Calculations on Al1 F6 Li1 Sr1 (No. 216) with GGA-PBE yield a calculated least direct gap of 7.50 eV. In the lab, Al1 F6 Li1 Sr1 (P-31c) shows an optical gap of 10.4 eV (optical absorption edge).
Calculations on rock-salt TaC (Fm-3m) with r2SCAN+rVV10 yield a net magnetic moment of 0.0 μB per atom.
With r2SCAN+rVV10, we obtain for Cr5 Te8 Tl1 (No. 12) a largest atomic moment of 3.22 μB, a magnetisation of 0.47 T, a size of the spin polarisation at Fermi level of 98 % and a lead of parallel spins over the best other order of 16 meV per magnetic atom.
With r2SCAN+rVV10, we obtain for Br5 Cs3 Hg1 (No. 62) a volume of 40 Å³ per atom. Experiment gives it a volume of 40.47 Å³/atom (diffraction).